{"formula": "hexagonal Ta2Zr3Si3", "sg": "P6_3/mcm, no. 193", "xc": "revTPSS", "ΔE_f [eV per atom]": -0.9}
{"formula": "trigonal SnGe6Pb", "sg": "P3m1, no. 156", "xc": "DFT-PBE", "ΔE_f [eV per atom]": 0.1}
{"formula": "cubic PtSi", "sg": "P2_13, no. 198", "xc": "DFT-PBE", "ΔE_f [eV per atom]": -0.5, "measured": "PtSi (Pnma): formation enthalpy -120 kJ/mol (298.15 K)"}
{"formula": "hexagonal ReMoTe4", "sg": "P-6m2, no. 187", "xc": "DFT-PBE", "remark": "doubtful: it includes the strain energy of another functional's geometry", "ΔE_f [eV per atom]": 0.0}